Simulation summary

HSE06 run on PbCl2 (Fm-3m), +3% uniaxial strain along [110] finished: calculated band gap = 4.35 eV; vs measured: unstrained PbCl2 (orthorhombic, Pnma): band gap = 4.86 eV (5 K, from n=1 and n=2 excitons, assumed hydrogenic, exciton series)
r2SCAN run on In2GaSb3 (#44) (remark: doubtful: the gap is so narrow that the bands may be crossed or inverted) finished: calculated band gap = 0.04 eV
HSE06@PBE run on Pb2SbTaO6 (Amm2) finished: calculated band gap = 1.20 eV
PBEsol run on TaNbC (#156), +3% (11-20) biaxial strain finished: calculated band gap = 0.00 eV
PBEsol run on GeSb2Te4, sheet finished: calculated band gap = 0.35 eV
HSE06@PBE run on Rb5AgTe3 (#189), in the K5AgTe3 lattice finished: calculated band gap = 1.89 eV
HSE06 run on Mg2ZrGeO6 (#146) finished: calculated band gap = 5.51 eV
HSE06@PBE run on ordered Ge0.5Si0.5O2 (#14), uniaxial strain ∥ [100]: +1% finished: calculated band gap = 4.66 eV
PBE run on ScGa3N4 (P-6m2) finished: calculated band gap = 0.84 eV
HSEsol run on PbCaTi2O6 (#123) finished: calculated band gap = 3.25 eV
GW (G0W0 from PBE) run on ordered Ga0.75Al0.25P (#25) finished: calculated band gap = 2.13 eV
PBEsol run on Th2Pd (#140), in the Th2Cu lattice finished: calculated band gap = 0.00 eV; vs measured: unstrained Th2Pd (C16, I4/mcm): band gap = 0 eV (a metal, no gap)
PBEsol run on In2GaAl3N6 (#8), uniaxial strain ∥ [100]: +2.4% finished: calculated band gap = 1.38 eV
HSE06@PBE run on Cs2BaPbCl6 (P4/mmm) finished: calculated band gap = 3.58 eV
HSE06@PBE run on ordered W0.75Mo0.25S0.5Se1.5 (#156), uniaxial strain ∥ [1-100]: -3% finished: calculated band gap = 1.10 eV
HSE06@PBE run on BaCaYBiO6 (#216), in the BaCaYSbO6 lattice finished: calculated band gap = 4.42 eV
HSE06@PBE run on MgZnSe2 (P63mc), +2.4% biaxial strain in the (0001) plane finished: calculated band gap = 2.19 eV
PBE+D3(BJ) run on ZnTe (P6222) finished: calculated band gap = 0.52 eV; vs measured: ZnTe (F-43m): band gap = 2.39 eV (2 K)
PBEsol run on SnSi2O6 (#5), -0.75% (001) biaxial strain finished: calculated band gap = 3.36 eV
rev-vdW-DF2 run on ordered MoS0.25Se1.75 (#6), (001) plane strained biaxially by +1.5%, remaining dimensions unchanged finished: calculated band gap = 0.73 eV
PBE0@PBE run on ordered Mg0.5Zn0.5O (#26), ε = +2% along [100], all other strain components zero finished: calculated band gap = 4.50 eV; vs measured: Mg0.5Zn0.5O (alloy): band gap = 4.5 eV (film)
PBE0@PBE run on corundum-type In2O3 (#167), -1.5% (0001) biaxial strain finished: calculated band gap = 3.45 eV; vs measured: unstrained In2O3 (corundum type, R-3c): band gap = 3.0 eV (approximate)
r2SCAN run on L10 PtZn finished: calculated band gap = 0.00 eV
PBEsol run on B2NAs (R3m), on the lattice of B2NP finished: calculated band gap = 0.00 eV
optB88-vdW run on L12 YAl3 finished: calculated band gap = 0.00 eV
TPSS run on AuBiAsF (P3m1) finished: calculated band gap = 0.00 eV
PBEsol run on MgAl2ZrO6 (#51), Pmma atomic arrangement with 67% mixed pairs finished: calculated band gap = 3.28 eV
HSE06@PBE run on ordered Ge0.5Si2.5N4 (#6), uniaxial strain ∥ [001]: -2.25% finished: calculated band gap = 5.44 eV
HSE06@PBE run on MgInAlO4 (#74), in the CdInAlO4 lattice finished: calculated band gap = 3.51 eV
LDA run on H2CdO2 (P-3m1) finished: calculated band gap = 1.52 eV; vs measured: H2CdO2 (P-3m1): band gap = 4.45 eV (nanostructure, 40 nm, optical absorption)
HSE06@PBE run on GeSi5 (#156) finished: calculated band gap = 1.11 eV
HSE06@PBE run on ZnGa2Se4 (#40), -1% (001) biaxial strain finished: calculated band gap = 1.76 eV; vs measured: unstrained ZnGa2Se4 (phase not stated): band gap = 2.2 eV (298 K, approximate; structure uncertain)